First-principles data

- LuCBr (No. 12): r²SCAN+rVV10, for the best-conducting or the mean polarisation energy of the lowest plasmon for the best-conducting or the mean polarisation 2.64 eV
- TlPbBi (No. 187): linear response in PBEsol electron-phonon coupling λ 1.17
- NaMgBO₃ (No. 15): DFT (r2SCAN) energy of formation -2.62 eV/atom
- α-AlO(OH): DFT (r2SCAN) volume 7.3 Å³/atom; vs experiment: volume 7.38 Å³/atom (diffraction)
- LuPO4 (Cmcm): PBEsol, Reuss's bound at 300 K Reuss bulk modulus at 300 K by PBEsol 121 GPa; vs experiment: LuPO4 (I41/amd): bulk modulus 169.3 GPa (Hill average of elastic constants measured by Brillouin scattering)
- Al(HF2)F2 (Cccm): r²SCAN, of the electrons alone, at long wavelengths refractive index 1.368, birefringence 0.029
- Sc₃GaO (No. 221): DFT (PBEsol) logarithmic mean energy of the phonons that couple 24.9 meV, product of λ and the phonons' mean square energy 276 meV²
- SrB₂H₆ (No. 148): hybrid DFT (HSE06) calculated least direct gap 5.36 eV
- Ge₂SbTe₂ (No. 139): DFT (r2SCAN) density 6.36 g/cm³, energy above competing phases 119 meV/atom, cohesive energy 2.93 eV/atom, states at Fermi level 0.08 per eV per atom
- AcAu₂ (No. 191): isotropic Eliashberg theory in PBEsol superconducting temperature by isotropic Eliashberg theory 0.2 K
- ThCr2Si2-type BaRh2As2 (I4/mmm): anisotropic Eliashberg theory in PBEsol superconducting temperature by anisotropic Eliashberg theory 1.0 K
- Zr₄PSBr₄ (No. 6): DFT-LDA energy of formation -1.51 eV/atom
- CsNbWN4 (P63), temperature: 300: DFT (r2SCAN) share of the heat-carrying phonons' scattering that is by four-phonon collisions at 300 K by the Boltzmann equation in r2SCAN 31 %, free path beyond which half of the heat is carried at 300 K by the Boltzmann equation in r2SCAN 2.5 nm
- Re₄Tc (No. 166): DFT (r2SCAN) energy above competing phases 8 meV/atom, states at Fermi level 0.85 per eV per atom
- CaSnN₂ (No. 166): DFT (r2SCAN) hole mass in the heaviest direction 0.856 mₑ, holes' distance to the next band at their edge 0.47 eV
- LiYZn2 (Fm-3m): DFT (r2SCAN) energy of formation -0.26 eV/atom